Calculated properties

At the PBE level, cubic Li₂AgAu (space group #225) shows a bulk modulus of 50 GPa.
According to rev-vdW-DF2, tetragonal Mn₂AsCl (space group #99) (+4.5% shear strain between [110] and [001]) has a net magnetic moment of 0.00 μB per atom.
According to PBEsol, InGa2Sb3 (space group Imm2) (+2% biaxial strain in the (001) plane) has an energy relative to the unstrained cell of 4.992 meV/atom and a mean in-plane stress, positive in tension of 1.341 GPa.
According to PBE, cubic ordered Al₀.₇₅In₀.₂₅N (space group #221) has a formation energy of -0.74 eV per atom.
According to r²SCAN, monoclinic GeBiSbTe₄ (space group #8) has a calculated smallest direct gap of 0.308 eV. In the lab, GeBiSbTe4 (trigonal, R-3m) shows a band gap of 0.2 eV.
At the PBEsol level, trigonal LaScO₃ (space group #156) (remark: doubtful: it includes the strain energy of another functional's geometry) shows a formation energy of -3.48 eV per atom.
At the PET-OMat-S (machine-learned potential) level, trigonal Ba₂TiVS₆ (space group #164) (+2.25% biaxial strain in the (0001) plane) shows an energy relative to the unstrained cell of 6.913 meV/atom and a mean in-plane stress, positive in tension of 2.068 GPa.
At the PBE level, monoclinic V₃Mn₃Sn₂ (space group #6) (remark: doubtful) shows a density of states within about 0.2 eV of the Fermi level of 0.688 states/eV per atom, a spin polarisation near the Fermi level of 10.38 % and a largest spin moment on one atom of 2.289 μB.
According to SevenNet-l3i5 (machine-learned potential), orthorhombic ordered Hf₀.₂₅Zr₀.₇₅S₂ (space group #25) (remark: without LO-TO splitting) has a highest zone-center phonon frequency of 359 cm⁻¹.
At the MACE-MPA-0 (machine-learned potential) level, orthorhombic CoNiGeSi (space group #47) (at 12 GPa) shows a volume of 11.0 Å³ per atom.
At the PET-OMAD-S (machine-learned potential) level, TiNbGe2Si2 (space group C2) shows a bulk modulus of 141 GPa.
At the HSEsol level, trigonal ordered AlP₀.₅Sb₀.₅ (space group #156) shows a calculated band gap of 0.82 eV.
According to PBE+D3(BJ), SnSiGe2 (space group P-4m2) (-1% uniaxial strain along [100]) has a volume of 24.8 Å³ per atom.
According to optB88-vdW, tetragonal Ru₂CoSn (space group #131) has a net magnetic moment of 0.53 μB per atom.
At the PBEsol level, Hf2CN (space group R-3m) (-0.5% biaxial strain in the (0001) plane) shows a volume of 11.7 Å³ per atom.
At the PBE level, orthorhombic Rb₂S₃ (space group #36) (+0.5% biaxial strain in the (100) plane) shows a lattice constant a of 7.539 Å, a lattice constant b of 10.75 Å, a lattice constant c of 7.980 Å, a density of 2.744 g/cm³, a mean distance to the nearest neighbour of 2.593 Å and a shortest distance from Rb to its first shell of neighbours of 3.281 Å. Experimentally, Rb2S3 (Cmc21) has a = 7.513, b = 10.375, c = 7.769 Å (diffraction, on the paper's own axes). Experimentally, unstrained Rb2S3 (Cmc21) has a density of 2.68 g/cm³.